rhombohedral CdGd3O (R-3m, No. 166) by DFT-PBEsol => DOS within ~0.4 eV of E_F 1.147 states/eV per atom, Voigt–Reuss–Hill shear modulus 47.78 GPa, VRH Young's modulus 119.5 GPa, elastic stiffness coefficient c11 141.4 GPa, elastic stiffness coefficient c12 48.12 GPa, elastic stiffness coefficient c13 50.61 GPa
hexagonal Mg6NiGa2 (P-62m, No. 189) by DFT-HSE06 => lowest optical phonon frequency at Γ (imaginary shown as negative) 65.71 cm⁻¹
orthorhombic Al4GaNP4 (Imm2, No. 44), +2% axial strain in the [001] direction by DFT (LDA) => conduction-band effective mass 0.19 m_0
triclinic C18H4F4N4S4 (P-1, No. 2) by r2SCAN+D3(BJ) => reciprocal of the direction-averaged inverse hole effective mass 2.701 m_0
orthorhombic C2H6Br5SeTa (Cmc2_1, No. 36), biaxially strained by +0.8% in the (100) plane by mBEEF => calculated minimum direct band gap 2.299 eV
Ta2PtNiCu2Al2 (P-4m2) by DFT-r2SCAN => mass density 11.65 g cm⁻³, mean NN distance 2.616 Å, cell parameter a 4.262 Å, lattice parameter c 6.253 Å, average nearest-neighbor distance at the 14-coordinate Ta site 2.818 Å
HgCoC4N4Se4 (I-4), +1.6% biaxial strain in the (001) plane by PET-OMat-S+D3(BJ) (machine-learned potential) (remark: doubtful: it relaxed to a cell whose proportions differ from the given one's by over 8%) => energy relative to the unstrained structure 0.690 meV/atom, ⟨σ_∥⟩ (tension positive) 0.340 GPa
tetragonal Mo3Cr5 (P4/mmm, No. 123) by DFT-PBEsol => enthalpy of formation 0.08 eV atom⁻¹
NaInSbH (P63mc) by DFT-r2SCAN => average volume per atom 24.8 Å³ per atom
trigonal W2Mo2SeTe7 (P3m1, No. 156), +2% axial strain in the [1-100] direction by DFT-HSE06 => calculated band gap 0.63 eV
hexagonal Mg6MnAs2 (P-62m, No. 189), +0.75% axial strain in the [0001] direction by PBEsol+SOC => DOS within ~0.2 eV of E_F 0.617 states/eV per atom, maximum site-projected spin moment 3.399 μ_B, highest atom-resolved orbital moment m_L in absolute value 0.031 μ_B
monoclinic perfluoropentacene (P2_1/c, No. 14), -3% biaxial (010) strain at constant perpendicular cell length by HSE06+D3 => calculated minimum direct band gap 1.071 eV, energy relative to the unstrained structure 4.026 meV/atom, ⟨σ_∥⟩ (tension positive) -1.589 GPa; vs lab value: C22F14 (P21/c): optical gap = 1.78 eV (film, spectroscopic ellipsometry)
Sn2SeTe, ultrathin sheet by DFT-HSE06 => electron affinity 3.29 eV
monoclinic NbRu3O8 (C2/m, No. 12) by SCAN => DOS within ~0.4 eV of E_F 0.631 states/eV per atom
tetragonal Al5PtCo2 (I4/mmm, No. 139) by EAM (force field) (remark: doubtful: it relaxed to a cell whose proportions differ from the given one's by over 8%) => lowest optical phonon frequency at Γ (imaginary shown as negative) 95.07 cm⁻¹
CBrN (P4/nmm), at 1 GPa by HSE06+D3 => volume change -12.64 %